Simulation summary

ZnCdSe4 in P21/c, no. 14 was studied in BLYP, where its volume equals 25.7 Å3/atom.
C5H5N3O in P-1, no. 2 was studied in r²SCAN+D3(BJ) (remark: doubtful), where its directional harmonic mean hole mass ⟨1/mh*⟩⁻¹ equals 2.143 m₀.
Pt2Pd3Cu in P4/mmm was studied in DFT-PBEsol, where its lowest zone-centre optic mode frequency (negative when imaginary) equals 64.28 1/cm.
MoAs2 in C2/m, no. 12 (under biaxial strain of +3.6% in the (001) plane, other dimensions fixed) was studied in SCAN+rVV10, where its density of states N(E) averaged over approximately EF ± 0.2 eV equals 0.430 states/eV per atom.
SrMnSO6 in P312, no. 149 was studied in PBEsol+SOC, where its net magnetization equals 0.33 μ_B/atom.
As measured, TaGe2 (P6222) has a volume of 15.79 Å³/atom (diffraction). Within DFT (r2SCAN), TaGe2 in Pnma, no. 62 is found to have a volume of 16.8 Å3/atom.
antiperovskite Ca3SnO in Pm-3m, no. 221 was studied in MACE-MPA-0 (machine-learned potential), where its E_f equals -1.69 eV atom⁻¹.
Within DFT-PBEsol, Y3BiO6 in R-3 is found to have a conduction-band effective mass of 2.71 m₀.
C12H14N4O2 in P21/c, no. 14 (under 6 GPa) was studied in HSE06+D3, where its calculated VBM–CBM gap equals 4.02 eV.
La8As2Te4SeS in C2/m, no. 12 was studied in DFT-PBEsol, where its volume equals 29.8 Å3/atom.
LiMnPO5 in P-1, no. 2 was studied in hybrid DFT (HSE06), where its calculated VBM–CBM gap equals 2.60 eV.
Nb2Ti3V4 in P-3m1, no. 164 (-1% equibiaxial strain in (0001)) was studied in DFT (r2SCAN), where its strain perpendicular to the (0001) plane equals 1.242 %.
In experiments on SrS (Fm-3m) at ambient pressure, the volume is 27.26 Å³/atom (diffraction). CsCl-type SrS (under 4.5 GPa) was studied in DFT-PBEsol, where its volume equals 21.9 Å3/atom.
Measurements on AuY (Pm-3m) find a = 3.559 Å (diffraction). Within DFT-PBEsol, CsCl-type AuY is found to have a ρ_calc of 10.63 g/cc, an avg. NN distance rNN of 3.072 Å, a unit-cell parameter a of 3.547 Å and a mean Au-site bond distance (CN = 8) of 3.072 Å.
Au2InSn4 in R-3m, no. 166 was studied in PET-OMAD-S (machine-learned potential), where its volume equals 25.1 Å3/atom.
Y3Lu3Ta2O14 in C2 (+1.2% shear strain between [010] and [001]) was studied in MACE-MPA-0 (machine-learned potential), where its strain-induced change in total energy equals 0.576 meV per atom and its shear stress equals 1.158 GPa.
MgHgS2 in P3m1 was studied in PET-MAD-S 1.6 (machine-learned potential), where its lowest zone-centre optic mode frequency (negative when imaginary) equals 49.37 1/cm.
Within DFT-PBEsol, Zn2SbMn3O8 in R-3m (remark: not the ground state) is found to have a c13 of 106.0 GPa, a c33 of 274.5 GPa, a c44 of 48.60 GPa, a maximum local spin moment of 3.871 Bohr magnetons, a Poisson's ratio (Voigt–Reuss–Hill average) of 0.346 and a polycrystalline longitudinal sound velocity of 6.283 km s⁻¹.
Within r²SCAN+D3(BJ), C5N4 in R3c, no. 161 (+1% equibiaxial strain in (11-20)) is found to have a volume of 14.1 Å3/atom.
Within HSE06+D3(BJ), C5H6O2 in P21/c (at 1.5 GPa) is found to have a calculated VBM–CBM gap of 3.99 eV.
Cs2Ag2HfSe4 in C222 was studied in DD-RSH-CAM, where its calculated VBM–CBM gap equals 3.43 eV.
Within DFT-PBEsol, MgZrPdIn in F-43m, no. 216 is found to have an E_f of -0.45 eV atom⁻¹.
Within hybrid DFT (HSE06), Ba4Zr3Se10 in I4/mmm, no. 139 (cell parameters taken from Ba4Zr3S10) is found to have a calculated lowest direct band-gap energy E_dir of 0.574 eV.
Cs2FeBrF6 in I4/mmm, no. 139 (-2.4% strain applied along the [110] axis) was studied in rMS-RPBEl, where its maximum local spin moment equals 2.761 Bohr magnetons.